DFT-HSE06 gives tetragonal Hf5Ni (No. 123) a lowest optical phonon at the zone centre (negative if imaginary) of 51.32 cm⁻¹.

EAM (force field) gives Ti4WCu3 (P4/mmm) a lowest optical phonon at the zone centre (negative if imaginary) of 79.26 cm⁻¹.

PET-OMat-S (machine-learned potential) predicts that trigonal BaLaCu2Ge2 (No. 164) has a lowest optical phonon at the zone centre (negative if imaginary) of 55.24 cm⁻¹.

DFT-PBEsol predicts that rhombohedral GeTe has a lowest optical phonon at the zone centre (negative if imaginary) of 79.66 cm⁻¹, a mean lattice thermal conductivity at 300 K of 3.997 W/(m K), a lattice thermal conductivity across the c axis at 300 K of 4.356 W/(m K), a lattice thermal conductivity along the c axis at 300 K of 3.278 W/(m K) and a mean lattice thermal conductivity at 300 K with a single isotope of each element of 4.087 W/(m K). Experiment gives GeTe (R3m) a thermal conductivity of 3.37 W/(m K) (rhombohedral, polycrystal, 7.8e+20 carriers per cm³, 298 K, lattice part), a thermal conductivity of 4.4 W/(m K) and a thermal conductivity of 7 W/(m K) (300 K).

DFT-PBEsol gives fluorite-type FeSi2 (+3.6% biaxial strain in the (001) plane) a lowest optical phonon at the zone centre (negative if imaginary) of 273.7 cm⁻¹.

optB88-vdW gives cubic NbIrTiAl (No. 216) (remark: not the ground state) a lowest optical phonon at the zone centre (negative if imaginary) of 135.8 cm⁻¹.

DFT-HSE06 gives half-Heusler TiIrAs (F-43m) (at 4 GPa) a lowest optical phonon at the zone centre (negative if imaginary) of 219.8 cm⁻¹.

MACE-MPA-0 (machine-learned potential) predicts that rhombohedral Na2HfSO6 (No. 148) has a lowest optical phonon at the zone centre (negative if imaginary) of 45.43 cm⁻¹.

DFT-HSE06 gives hexagonal Ti2RhPtGa2 (No. 187) (+0.8% biaxial strain in the (0001) plane) a lowest optical phonon at the zone centre (negative if imaginary) of 51.93 cm⁻¹.

DFT-r2SCAN gives rhombohedral Ca2Ni3As (No. 166) (on the lattice of Ca2Rh3As) a lowest optical phonon at the zone centre (negative if imaginary) of 53.27 cm⁻¹.

DFT-PBEsol predicts that shirokshinite (K0.5Na0.5MgSi2O5F) has a lowest optical phonon at the zone centre (negative if imaginary) of 59.41 cm⁻¹, a mean electronic relative permittivity of 2.489 and a long-wavelength refractive index (mean over directions) of 1.578.

DFT-PBEsol predicts that hexagonal MgWN2 (No. 186) has a lowest optical phonon at the zone centre (negative if imaginary) of -67.07 cm⁻¹.

r2SCAN+D3(BJ) predicts that rhombohedral GaSF (No. 160) (at 4 GPa) has a lowest optical phonon at the zone centre (negative if imaginary) of 116.8 cm⁻¹.

MACE-MPA-0 (machine-learned potential) gives Pt7Ni (Fm-3m) (+2% biaxial strain in the (001) plane) a lowest optical phonon at the zone centre (negative if imaginary) of 61.06 cm⁻¹.

Stillinger-Weber (force field) predicts that trigonal Cd4Zn2Se5Te (No. 156) (at 1.5 GPa) has a lowest optical phonon at the zone centre (negative if imaginary) of 31.86 cm⁻¹.

DFT-PBEsol gives wurtzite ZnS (P63mc) (+2% biaxial strain in the (10-10) plane) a lowest optical phonon at the zone centre (negative if imaginary) of 72.51 cm⁻¹, a mean lattice thermal conductivity at 300 K of 35.05 W/(m K), a lattice thermal conductivity across the c axis at 300 K of 34.13 W/(m K), a lattice thermal conductivity along the c axis at 300 K of 36.90 W/(m K) and a mean lattice thermal conductivity at 300 K with a single isotope of each element of 38.44 W/(m K). As measured, unstrained ZnS (F-43m) has a thermal conductivity of 27 W/(m K) (m-ZnS grade). As measured, unstrained ZnS (phase not stated) has a thermal conductivity of 27 W/(m K) (polycrystal, CVD, multispectral grade). As measured, unstrained ZnS (wurtzite, P63mc) has a thermal conductivity of 27 W/(m K) (in the basal plane).

PET-OMAD-S (machine-learned potential) predicts that orthorhombic TaNb2Au6In3 (No. 65) has a lowest optical phonon at the zone centre (negative if imaginary) of 53.93 cm⁻¹.

PET-MAD-S 1.6 (machine-learned potential) predicts that orthorhombic ordered In0.6Al0.4P0.6As0.4 (No. 44) (+2% biaxial strain in the (001) plane, other dimensions held) has a lowest optical phonon at the zone centre (negative if imaginary) of 50.64 cm⁻¹.

PET-MAD-S 1.6 (machine-learned potential) gives tetragonal SrMgPt2Sn (No. 119) a lowest optical phonon at the zone centre (negative if imaginary) of 90.04 cm⁻¹.

SOGGA11 predicts that trigonal Na3IF2 (No. 164) has a lowest optical phonon at the zone centre (negative if imaginary) of 61.91 cm⁻¹, a mean electronic relative permittivity of 2.454 and a long-wavelength refractive index (mean over directions) of 1.566.

PET-OMAD-S (machine-learned potential) predicts that tetragonal SrMo2Si2C (No. 123) (+3.6% shear strain between [100] and [001]) has a lowest optical phonon at the zone centre (negative if imaginary) of 139.4 cm⁻¹.

optB88-vdW predicts that cubic IrGe (No. 198) has a lowest optical phonon at the zone centre (negative if imaginary) of 73.73 cm⁻¹.

PET-OMat-S+D3(BJ) (machine-learned potential) gives AlSCl (P21/m) a lowest optical phonon at the zone centre (negative if imaginary) of 74.73 cm⁻¹.

rev-vdW-DF2 gives tetragonal SnS2 (No. 137) a lowest optical phonon at the zone centre (negative if imaginary) of 38.81 cm⁻¹, a mean lattice thermal conductivity at 300 K of 7.693 W/(m K), a lattice thermal conductivity across the c axis at 300 K of 11.16 W/(m K), a lattice thermal conductivity along the c axis at 300 K of 0.750 W/(m K) and a mean lattice thermal conductivity at 300 K with a single isotope of each element of 7.902 W/(m K). In experiments on SnS2 (P-3m1), the thermal conductivity is 3.45 W/(m K) (nanostructure, 16 nm, in the basal plane, 295 K, microfabricated thermoelectric measurement platform).